* pyrochlore-type lanthanum zirconium oxide, Fe(Zr), substituted fraction x = 1/8: DFT-PBEsol cell spin magnetic moment 4 μ_B, largest single-site spin moment (m_max) 3.091 μ_B
* Nb3V4Sn2 (P-3m1): SG4 (remark: doubtful: it includes the strain energy of another functional's geometry) ΔHf -0.11 eV per atom
* SnSeS (Pc): HSE06+D3(BJ) computed band gap 2.33 eV; vs experimental value: SnSeS (alloy, P-3m1): band gap 1.59 eV (nanostructure, diffuse reflectance)
* dithallium carbonate (Tl2CO3) (C2/m), neutral Vac(Tl) (4-fold site), 36-site supercell: DFT-r2SCAN mean outward relaxation of the nearest neighbours around the defect -0.006 Å, maximum atomic displacement in the host lattice 0.326 Å
* In4Ga2AlP7 (R3m), neutral Vac(P) (site 3 of 7), 42-site supercell: DFT-HSE06 computed HOMO-LUMO gap 0.000 eV, largest single-site spin moment (m_max) 0.102 μ_B
* Co2Ni3Pd3 (P2/m): DFT (LDA) electronic DOS in a window of about ±0.4 eV centered on the Fermi energy 1.345 states/eV per atom, degree of spin polarisation around EF -51.54 %, largest single-site spin moment (m_max) 1.818 μ_B
* Sc2Zn3In3 (Pmmm), Lu(Sc), substituted fraction x = 1/8: DFT-r2SCAN electronic DOS in a window of about ±0.4 eV centered on the Fermi energy 0.444 states/eV per atom
* TiPdNi4 (F-43m), neutral Pd(Ti), 24-site supercell: r²SCAN+rVV10 electronic DOS in a window of about ±0.4 eV centered on the Fermi energy 1.076 states/eV per atom
* K2AsHF6 (P1), neutral Vac(F) (site 2 of 6), 30-site supercell: N12 cell spin magnetic moment 1 μ_B, largest single-site spin moment (m_max) 0.414 μ_B
* MgCuP (F-43m): DFT-r2SCAN direction-averaged hole mass mh (harmonic mean) 0.277 m₀
* W3GeSi5 (Fmm2), As(Si) (next to 1 Ge, 4 Si and 5 W), substituted fraction x = 1/15: DFT-PBEsol electronic DOS in a window of about ±0.4 eV centered on the Fermi energy 0.182 states/eV per atom
* Cs2SnCl2At2 (I4/mmm): DFT-PBEsol direction-averaged hole mass mh (harmonic mean) 0.259 m₀, shear modulus (VRH average) 5.07 GPa, E_Hill 13.66 GPa, single-crystal elastic constant C11 37.45 GPa, single-crystal elastic constant C12 9.86 GPa